Simulation summary

| formula | symmetry | system | method | result | measured |
|---|---|---|---|---|---|
| AuB | P4/nmm | - | GGA-PBEsol | product of resistivity and electron mean free path in the ab plane 15.45 10⁻¹⁶ Ω m²; product of resistivity and electron mean free path along the c direction 7.573 10⁻¹⁶ Ω m² | - |
| KIrSe2 | P-3m1 | - | GGA-PBEsol | elastic constant C13 34.01 GPa; elastic constant C33 84.62 GPa; elastic constant C44 27.57 GPa; Poisson's ratio (Voigt–Reuss–Hill average) 0.269; v_L (polycrystal) 3.912 km s⁻¹; transverse elastic wave velocity in the polycrystal 2.199 km s⁻¹ | - |
| Hg2ZnSe3 | P3m1 | - | LDA | cell volume per atom 25.7 Å3/atom | - |
| Li4BrCl3 | Amm2 | - | GGA-PBEsol | lowest zone-centre optic mode frequency (negative when imaginary) 25.68 cm-1; mean electronic dielectric constant ε_∞ 2.539; zero-frequency electronic refractive index (directional average) 1.593 | - |
| Al3N2P | P31m | on the lattice of Ga3N2P | r2SCANh | calculated minimum direct energy gap 2.329 eV | - |
| LuGdO4 | Cm | - | SevenNet-0 (machine-learned potential) | cell volume per atom 12.8 Å3/atom | - |
| ordered AgZnAl0.5Ga0.5Se3 | P1 | - | r²SCAN | lowest zone-centre optic mode frequency (negative when imaginary) 36.10 cm-1 | - |
| SrNbNO2 | P4mm | +4.5% shear strain between [100] and [001] | QSGW | calculated E_gap 3.85 eV | unstrained SrNbNO2 (perovskite, I4/mcm): band gap 1.8 eV (powder, UV-vis diffuse reflectance spectroscopy) |